Calculations on B1 KH with PBEsol (remark: without LO-TO splitting) yield a maximum zone-center phonon frequency (no LO-TO splitting) of 481 cm-1.
Calculations on Pb2ZrTiO6 [P4mm] (+1% uniaxial strain along [110], other dimensions held) with GLLB-SC yield a computed E_g of 4.16 eV.
Calculations on PbRuAs2 [R3m] with PBEsol yield a volume of 24.9 A^3/atom.
With PW91, we obtain for the strontium nitride Sr2N [R-3m, #166] ([0001] axis strained uniaxially by +2.4%) a volume of 30.5 A^3/atom.
With PET-MAD-S 1.6+D3(BJ) (machine-learned potential), we obtain for the chromium oxide CrO3 [Ama2, #40] (biaxial ε_∥ = +0.8%, (010) plane) a strain energy of 0.337 meV/atom and a mean biaxial stress (tension positive) of 0.465 GPa.
With PBE, we obtain for BaSrSn6 [Fm-3m] (remark: doubtful: the k-mesh, or the interpolation on it, may be too coarse) an electronic density of states near the Fermi level (within about 0.2 eV) of 0.365 states/eV per atom.
Calculations on the Pd-Co compound PdCo2 [P-3m1, #164] with PBEsol yield an electronic density of states near the Fermi level (within about 0.2 eV) of 0.844 states/eV per atom, a mean carrier speed at the Fermi energy of 3.834 10⁵ m/s, an electron spin polarization in an energy window around E_F of -59.98 % and a largest single-site spin moment (m_max) of 1.751 μB.
Calculations on the hafnium zirconium oxide HfZrO4 [P-4m2, #115] (biaxial ε_∥ = -3%, (100) plane) with LAK yield a computed smallest direct gap of 4.849 eV.
Calculations on the tin silicide Sn2Si [P3m1, #156] with PBEsol (remark: doubtful) yield a single-crystal elastic constant C44 of 26.19 GPa, a Voigt-Reuss-Hill Poisson ratio ν_VRH of 0.341, a Vickers hardness (empirical model) of 2.572 GPa, a speed of sound (longitudinal, polycrystalline) of 3.847 km/s, a transverse sound velocity v_t of the polycrystalline aggregate of 1.888 km/s and an elastic-constant Debye temperature T_D of 201.5 K.
With PBE, we obtain for a 2D sheet of PbHfTe2Se2 (with the lattice vectors of HfSnTe2Se2) (remark: doubtful) a work function Φ of 5.29 eV.
Calculations on Cu2SSe [P3m1, #156] with r2SCAN yield an electronic density of states near the Fermi level (within about 0.4 eV) of 0.319 states/eV per atom.
With PBEsol, we obtain for MgNi2AgGe2 [Pmn21] (+3.38% shear strain between [100] and [010]) an electronic density of states near the Fermi level (within about 0.4 eV) of 0.390 states/eV per atom, a strain energy of 1.065 meV/atom and a stress in shear of 0.656 GPa.
Calculations on trigonal Te [P3_121, #152] with PBE+D3(BJ) (remark: doubtful) yield a single-crystal elastic constant C44 of 48.38 GPa, a Voigt-Reuss-Hill Poisson ratio ν_VRH of 0.229, a speed of sound (longitudinal, polycrystalline) of 3.236 km/s, a transverse sound velocity v_t of the polycrystalline aggregate of 1.918 km/s and an elastic-constant Debye temperature T_D of 199.6 K. Experiment gives it a C44 of 31 GPa, a Poisson's ratio of 0.33 (hexagonal), a longitudinal speed of sound of 2610 m/s, or 2.61 km/s (hexagonal, 293 K), a transverse speed of sound of 1.41 km/s (polycrystal, 98% dense, ultrasonic pulse-echo) and a Debye temperature of 153.15 K.
With PBE, we obtain for the molybdenum rhenium selenide MoReSe4 [P-6m2, #187] (remark: doubtful: it includes the strain energy of another functional's geometry) a formation energy from the elements of -0.37 eV/atom.
With PET-MAD-S 1.6+D3(BJ) (machine-learned potential), we obtain for the titanium tungsten oxide TiWO5 [I4mm, #107] (pressurized to 12 GPa) a volume of 15.7 A^3/atom.
Calculations on Al4PAsSb2 [R3m, #160] with SevenNet-l3i5 (machine-learned potential) yield a bulk modulus K of 57 GPa.
With PBEsol, we obtain for wurtzite InN [P63mc] a ρ of 6.946 g cm⁻³, an average nearest-neighbour interatomic distance of 2.153 angstrom, an a-axis lattice constant of 3.531 angstrom, a lattice parameter c of 5.703 angstrom and an average distance from the In site to its 4 nearest neighbors of 2.155 angstrom. As measured, InN (P63mc) has a density of 6810 kg/m³ (wurtzite, 300 K) and a = 3.54 Å (wurtzite, 298 K).
With PBE, we obtain for the cesium copper iodide CsCu2I3 [Cmcm, #63] (biaxial ε_∥ = +2.25%, (010) plane) an electron effective mass m* of 0.27 m_0.
Calculations on a 2D sheet of niobium selenide NbSe2 (+3.6% in-plane biaxial strain) with GFN1-xTB (tight binding) (remark: without LO-TO splitting) yield a maximum zone-center phonon frequency (no LO-TO splitting) of 228 cm-1.
With rVV10, we obtain for CuSn2ZnO4 [P4mm] (at 2 GPa) an electronic density of states near the Fermi level (within about 0.2 eV) of 0.235 states/eV per atom.
With LDA, we obtain for the lead tin selenide PbSnSe2 [R3m, #160] a computed E_g of 0.00 eV.
Calculations on the magnesium platinum arsenide MgPtAs2 [R3m, #160] with PW91 yield a volume of 25.0 A^3/atom.
Calculations on CdPbSSe [R3m, #160] with PBEsol yield a direction-averaged hole mass m_h (harmonic mean) of 0.426 m_0, a G_Hill of 25.80 GPa, a Hill-averaged Young's modulus of 68.55 GPa, a single-crystal elastic constant C11 of 99.39 GPa and a single-crystal elastic constant C12 of 49.89 GPa.
With GLLB-SC, we obtain for coesite (SiO2) [C2/c, #15] (biaxial ε_∥ = -1.5%, (001) plane) a computed smallest direct gap of 9.814 eV. In experiments on unstrained SiO2 (P42/mnm), the optical gap is 8.75 eV (single crystal, 290 K, optical absorption threshold).
Calculations on B2 RuTi (biaxial ε_∥ = +3.6%, (111) plane) with PBE yield an electronic density of states near the Fermi level (within about 0.2 eV) of 0.280 states/eV per atom, a mean carrier speed at the Fermi energy of 5.979 10⁵ m/s, a strain energy of 34.05 meV/atom and a mean biaxial stress (tension positive) of 10.79 GPa.
Calculations on the copper zinc chloride CuZnCl4 [P-4m2, #115] (biaxial ε_∥ = -1.5%, (001) plane) with PBE+D3 yield a net spin moment of 0.17 μ_B/atom.
Calculations on the yttrium scandium oxide YScO3 [R-3c, #167] (pressurized to 3 GPa) with r2SCAN yield a ΔV/V of -1.782 %.
Calculations on L10 PdFe [P4/mmm, #123] (ferromagnetically ordered) with vdW-DF-C09 yield a net spin moment of 1.62 μ_B/atom. In the lab, Fe0.5Pd0.5 (alloy, Fm-3m) shows a saturation moment per atom of 1.604 μB.
With MACE-MPA-0 (machine-learned potential), we obtain for IrPt3GeSi3 [Pm, #6] a volume of 15.4 A^3/atom.
With PBE, we obtain for GeSi2O6 [C222, #21] (biaxial ε_∥ = +2.4%, (001) plane) a volume of 15.1 A^3/atom.
With PBE, we obtain for ScInN2 [R-3m] (+3% uniaxial strain along [0001]) a computed E_g of 1.61 eV.
With PW91, we obtain for cubic perovskite ZrBaO3 ([110] axis strained uniaxially by -2.4%) an electron effective mass m* of 0.50 m_0.